Calculated properties

SiGe (space group P-3m1), +4.5% biaxial strain in the (0001) plane / GGA-PBE (remark: without LO-TO splitting) / highest phonon wavenumber at q = 0 (without LO–TO splitting): 408 cm⁻¹; vs experimental value: Si0.5Ge0.5 (diamond-type random alloy, Fd-3m): highest zone-centre phonon = 490 cm⁻¹ (film, 300 K, Raman scattering)
HgZnSSe (space group R3m, no. 160), -3.6% strain applied along the [0001] axis / PET-OMAD-S (machine-learned potential) (remark: without LO-TO splitting) / highest phonon wavenumber at q = 0 (without LO–TO splitting): 278 cm⁻¹
smithsonite (ZnCO3) (space group R-3c, no. 167), -1.2% strain applied along the [0001] axis / PET-MAD-S 1.6 (machine-learned potential) (remark: without LO-TO splitting) / highest phonon wavenumber at q = 0 (without LO–TO splitting): 1392 cm⁻¹; vs experimental value: unstrained ZnCO3 (R-3c): highest zone-centre phonon = 1408 cm⁻¹ (powder, Raman)
InBNP (space group P3m1, no. 156) / PBE+D3 (remark: without LO-TO splitting) / highest phonon wavenumber at q = 0 (without LO–TO splitting): 915 cm⁻¹
Au2PdInSn4 (space group P2/m, no. 10) / PET-OMat-S (machine-learned potential) (remark: without LO-TO splitting) / highest phonon wavenumber at q = 0 (without LO–TO splitting): 179 cm⁻¹
EuZnSe2 (space group R-3m, no. 166) / MACE-MPA-0 (machine-learned potential) (remark: without LO-TO splitting) / highest phonon wavenumber at q = 0 (without LO–TO splitting): 158 cm⁻¹
alpha-Sn (space group Fd-3m), +1.5% biaxial strain in the (001) plane, other dimensions held / PET-OMat-S (machine-learned potential) (remark: without LO-TO splitting) / highest phonon wavenumber at q = 0 (without LO–TO splitting): 172 cm⁻¹; vs experimental value: Sn (alpha-Sn, diamond structure, Fd-3m): highest zone-centre phonon = 197 cm⁻¹ (film, Raman spectroscopy)
Zr5S9Se (space group P3m1) / MACE-MPA-0+D3(BJ) (machine-learned potential) (remark: without LO-TO splitting) / highest phonon wavenumber at q = 0 (without LO–TO splitting): 317 cm⁻¹
MgScSe2I (space group I-4m2), at 3 GPa / PET-OMAD-S+D3(BJ) (machine-learned potential) (remark: without LO-TO splitting) / highest phonon wavenumber at q = 0 (without LO–TO splitting): 342 cm⁻¹
4H-SiC (space group P63mc, no. 186), uniaxial ε_[1-100] = +2.4%, ε⊥ = 0 / non-SCC DFTB (tight binding) (remark: without LO-TO splitting) / highest phonon wavenumber at q = 0 (without LO–TO splitting): 778 cm⁻¹; vs experimental value: unstrained SiC (3C (zinc blende), F-43m): highest zone-centre phonon = 797.5 cm⁻¹ (292 K, FTIR reflectance)
TiSiO4 (space group P-421m, no. 113) / SevenNet-0 (machine-learned potential) (remark: without LO-TO splitting) / highest phonon wavenumber at q = 0 (without LO–TO splitting): 852 cm⁻¹
Cs2LiSbI6 (space group Fm-3m, no. 225) / r²SCAN (remark: without LO-TO splitting) / highest phonon wavenumber at q = 0 (without LO–TO splitting): 178 cm⁻¹